DFT results

1. silicon diselenide (SiSe₂) [Fdd2]: HSE06 calculated smallest direct gap 3.237 eV
2. Rb₂TeBr₄I₂ [I4/m]: PBEsol formation energy -1.13 eV/atom
3. stannite copper zinc germanium sulfide [I4̄2m]: SG4 (remark: without LO-TO splitting) highest zone-center phonon frequency 371 cm-1
4. Ga₃AgAs₂Te₂ [P4̄m2]: PET-OMat-S (machine-learned potential) formation energy -0.28 eV/atom
5. GaAu₃Ca₂ [Pmm2]: r2SCAN lowest optical phonon at the zone centre (negative if imaginary) 47.18 cm⁻¹
6. rhombohedral LaFeO3 [R-3c]: LDA net magnetic moment 0.66 μB/atom; vs expt.: LaFeO3 (orthorhombic perovskite, Pnma): saturation moment per atom = 0.0088 μB (single crystal, in a saturating field, weak ferromagnetic moment of canted antiferromagnet, bulk)
7. Ca2LaTaSe6 [R-3]: r2SCAN formation energy -1.67 eV/atom
8. ordered Sc₀.₂₅Ga₀.₂₅Al₀.₅N [P3m1], -0.5% [0001] uniaxial strain: HSE06 calculated band gap 4.17 eV
9. VTi₂HfN₄ [P3m1]: revTPSS volume 9.8 Å³/atom
10. strontium orthovanadate (Sr₃V₂O₈) [R3̄m]: PET-OMAD-S+D3(BJ) (machine-learned potential) volume 13.4 Å³/atom; vs expt.: volume = 14.10 Å³/atom (diffraction)
11. CdNi₄Sc [F4̄3m]: WC formation energy -0.40 eV/atom
12. ordered Ca₂SnSe₃.₅S₀.₅ [Pm]: SevenNet-0 (machine-learned potential) formation energy -1.30 eV/atom
13. ordered Sc₀.₅In₀.₂₅Al₀.₂₅N [Cm]: HSE06 calculated band gap 2.46 eV
14. CuGaGe [F-43m]: PET-OMAD-S (machine-learned potential) shear modulus (Hill average) 21.20 GPa, Young's modulus (Hill average) 58.70 GPa, elastic constant C11 110.5 GPa, elastic constant C12 72.05 GPa, elastic constant C44 22.62 GPa, Poisson's ratio (Hill average) 0.385
15. ZrLiNO [Pmmn]: PBEsol lowest optical phonon at the zone centre (negative if imaginary) 124.6 cm⁻¹
16. BiTeBr [P21/m]: DD-RSH-CAM calculated band gap 1.90 eV; vs expt.: BiTeBr (P3m1): band gap = 0.54 eV